Simulation summary

## chalcopyrite CuInS2 [I-42d]
r²SCAN results
formation energy per atom: -0.65 eV/atom
expt.: formation enthalpy -221.7 kJ/mol

## CuScTiO4 [C2/m]
r²SCAN+U results
formation energy per atom: -2.90 eV/atom

## Sn2Mo3O8 [R3m]
r²SCAN results
formation energy per atom: -1.88 eV/atom

## ZrRuPo [F-43m]
r²SCAN results
formation energy per atom: -0.52 eV/atom